First-principles data

With r2SCAN, we obtain for rutile hafnium(IV) oxide a calculated E_g^dir of 4.397 eV. Experimentally, HfO2 (phase not stated) has a smallest direct gap of 5.9 eV.
Calculations on a two-dimensional crystal of ordered In₀.₅Ga₀.₅Se in #186 (1 layer) with HSE06@PBE yield a calculated E_g^dir of 2.421 eV.
With LDA, we obtain for a slab cut parallel to the (110) plane of silicon(IV) oxide (about 11 Å thick, with S for the outermost O) a calculated E_g^dir of 2.879 eV.
With HSEsol, we obtain for a slab cut parallel to the (001) plane of scandium(III) nitride (about 9 Å thick, with Y for the outermost Sc) a calculated E_g^dir of 0.995 eV.
With TPSS, we obtain for MoSeTe in #186 a calculated E_g^dir of 1.246 eV.
With PBE, we obtain for InGaN2 in R-3m a calculated E_g^dir of 0.512 eV. In experiments on In0.5Ga0.5N (alloy, wurtzite, P63mc), the band gap is 1.75 eV (film, 295 K, optical absorption).
With LDA, we obtain for InAl2SbAs2 in Imm2 a calculated E_g^dir of 0.552 eV.
With PBE0@PBE, we obtain for a (101̄0) slab of ordered ZnS₀.₅Se₀.₅ in #186 (6.7 Å film) a calculated E_g^dir of 3.613 eV.